Crystal	Symmetry	Case	Functional	Remark	Theoretical band gap [eV]	experimental value
(11-20)-oriented rhombohedral scandium orthoaluminate surface	#161	10.2 Å film	PBE	-	3.90	-
RuCu2	I4/mmm	(001) surface, 11.6 Å film	PBE	-	0.00	-
(10-10)-oriented hexagonal WAl₅ surface	#182	4.2 Å film	revPBE	-	0.00	-
rhombohedral KNaSb₂O₆	#146	-	PBEsol	-	2.71	-
(0 0 1)-oriented monoclinic GeSiN₂O surface	#4	9.6 Å film	HSE06	-	4.16	-
(0 0 1)-oriented cubic sodium tetrathioantimonate surface	#217	10.7 Å film	LDA	-	1.88	-
lutetium monosulfide	-	slab model of the (001) surface, about 11 Å thick, with Sc for the outermost Lu	r2SCAN	-	0.00	-
orthorhombic MgZn₃S₂Se₂	#42	-	PBE+D3(BJ)	-	1.78	-
monoclinic Li₂GaAlO₄	#12	-	HSE06@PBE	-	6.58	-
(0 1 0)-oriented orthorhombic CdZnO₂ surface	#26	18.0 Å film	PBEsol	-	0.28	-
rhombohedral SnHfO₃	#148	nanosheet, 1 layer	PBE	-	3.66	-
anatase-type ZrO2	I41/amd	(100) surface, 4.0 Å film	HSE06@PBE	-	5.97	bulk ZrO2 (phase not stated): band gap = 5.8 eV
(11-20)-oriented trigonal Al₂AsBi surface	#156	8.5 Å film	PBE	-	0.99	-
monoclinic In₂Ga₂PAs₂Sb	#6	-	PBE	-	0.00	-
monoclinic SnGe₃O₈	#12	-	TASK	-	2.79	-
(0 1 0)-oriented monoclinic Sn₂STe surface	#8	6.4 Å film	HSE06@PBE	doubtful: the step to a band edge, which was taken from another method's bands, may not hold here	0.43	-
(1 1 0)-oriented cubic NiMg surface	#221	8.5 Å film	PBE	-	0.00	-
monoclinic SnGeSb₄Se₈	#8	nanosheet, 1 layer	HSE06@PBE	doubtful: the step to a band edge, which was taken from another method's bands, may not hold here	0.25	-
orthorhombic germanium(II) sulfide	-	nanosheet, 2 layers	PBE0@PBE	-	2.76	GeS (Pnma): band gap = 1.6 eV (nanostructure, 60 layers, absorption edge)
Zn6Al3GaO12	Pm	-	HSE06	-	3.17	-
(0 1 0)-oriented orthorhombic LaAu surface	#63	5.7 Å film	r2SCAN	-	0.00	-
(11-20)-oriented rhombohedral Mg₂HgZn₂Te₅ surface	#160	6.8 Å film	PBEsol+D3(BJ)	-	1.88	-
monoclinic RbBS₃	#14	-	MS2	-	3.00	-
titanium disilicide	-	slab model of the (001) surface, about 11 Å thick	r2SCAN	-	0.00	-